Computed values

compound, symmetry, case, experiment, theory, volume [Å³/atom]
GaNi₄Zn₃, P4/mmm, -, -, r2SCAN, 12
lanthanum gallate (LaGaO₃), Cmcm, -, LaGaO3 (Pnma): volume = 11.78 Å³/atom (diffraction), r2SCAN, 12
Br₇PdSi, P-1, no spin, -, r2SCAN+rVV10, 31
Mg2Si, Cmc21, -, Mg2Si (Fm-3m): volume = 21.22 Å³/atom (diffraction), PBE, 20
BaCuAs, P63/mmc, -, -, PBEsol, 24
YNiAl4, Cmcm, -, -, PBE, 17
CsO₃Pt₂, R-3m, -, -, r2SCAN+rVV10, 18
ordered Sn₀.₅Ge₀.₅S, Pmc2₁, -, -, r2SCAN, 24
Ca₂H₇La, Immm, -, -, r2SCAN, 12
honeycomb layered Co₂Na₃O₆Sb, -, -, -, r2SCAN, 11
F₃O₃SbZr, R3, -, -, r2SCAN, 15
Be₃Cu₂Y, P6/mmm, -, -, r2SCAN, 13
Ca2Pt3, Cmce, -, -, r2SCAN, 21
GdPbRu, P-62m, -, -, r2SCAN, 22
RbMnCrF6, F-43m, -, -, r2SCAN+U, 15
Co₂Cs₃Fe₂O₈, P1, -, -, r2SCAN+U, 19
Hf7O8N4, P1, -, -, r2SCAN+rVV10, 12
HfRb₂S₃, C2/m, -, -, PBE, 35
F₇FeMn₂, C2/m, -, -, r2SCAN+U, 14
BaIn₂Ir, Cmcm, -, volume = 25.71 Å³/atom (diffraction), PBE, 27
AgLiS, Cmme, -, -, PBEsol, 18
EuF₆GdNa, P3, -, -, PBE, 14
lithium tetrafluoroberyllate (Li₂BeF₄), P-3m1, -, Li2BeF4 (R-3): volume = 10.82 Å³/atom (diffraction), r2SCAN, 9
Cu₂Fe₂Na₃O₈, Pm, -, -, r2SCAN+U, 11
Br₂Hg₃Te₂, I2₁3, -, volume = 31.01 Å³/atom (diffraction), r2SCAN+rVV10, 31
NaV4O5, P1, -, -, r2SCAN+U, 10
ZrCo4Al8, I4/mmm, -, -, r2SCAN, 14
Cr2O3, R-3c, -, volume = 9.66 Å³/atom (diffraction), HSE06, 10
NiP₄Si₃, Pmn2₁, -, NiP4Si3 (I-42m): volume = 17.22 Å³/atom (diffraction), PBE, 18
antimony(III) oxyfluoride (SbOF), P2/c, -, SbOF (Pnma): volume = 16.62 Å³/atom (diffraction), PBE, 18
Ti2Bi, I4/mmm, no spin, -, r2SCAN, 20
CuGaO₃, R-3, -, -, r2SCAN, 10